Computed values

The (0001) surface plane of D019 MoCo3 (P63/mmc) (8.2 Å thin film) was studied in LDA, where its electron work function equals 5.13 eV.

A Zr_Nb center (site 1 of 2) in NbSiC2 (P3m1) (site fraction 1/8) was studied in PBEsol, where its energy of substitution equals -0.30 eV.

Within r2SCAN, Zr substituting for Ti in D022 TiAl3 (I4/mmm) (1 in 9) is found to have a density of states N(E) averaged over approximately E_F ± 0.4 eV of 0.403 states/eV per atom.

Within HSE06@PBE, NaBH8O7 (P-1) is found to have a calculated maximum gap around the Fermi energy of 6.307 eV and a calculated E_gap (HOMO-LUMO) of 6.307 eV.

Within PBEsol, the (010) surface plane of lautite (CuAsS) (5.6 Å thin film) is found to have a mean nearest-neighbour distance of 2.192 Å, a film thickness (nucleus to nucleus) of 4.059 Å and a shortest interatomic contact of 2.139 Å.

Within PBE+D3(BJ), WSSe (R3m) is found to have a m_e* of 0.49 m_e.

Experiment gives SiO2 (amorphous) a mean surface energy of 0.259 J/m² (296 K, surface enthalpy, dried precipitated silica gel, heat of solution calorimetry). The (001) surface of stishovite (SiO2) (P42/mnm) (8.1 Å film) was studied in SevenNet-l3i5 (machine-learned potential), where its surface energy γ equals 2.42 J/m^2.

Within AM05, the (11-20) surface plane of Ga2PBi (R3m) (6.3 Å thin film) is found to have an electron affinity χ of 4.37 eV.

Within HSE06, the (111) surface of vacancy-ordered double perovskite Rb2TiCl6 (Fm-3m) (17.7 Å film) is found to have an electron affinity χ of 4.11 eV.

Within PBE+D4, the (10-10) surface plane of wurtzite cadmium(II) selenide (7.5 Å thin film) is found to have a surface energy γ of 0.38 J/m^2.

When undoped HgTe (F-43m) is measured, the band gap is 0 eV (a semimetal, at an unstated temperature). Within PBE, a Li_Hg center in HgTe (mercuric telluride) (P3221) (site fraction 1/12) is found to have a calculated maximum gap around the Fermi energy of 0.446 eV and a calculated E_gap (HOMO-LUMO) of 0.000 eV.

Within rVV10, alpha-stannous oxide (P4/nmm) is found to have a density of states N(E) averaged over approximately E_F ± 0.2 eV of 0.035 states/eV per atom.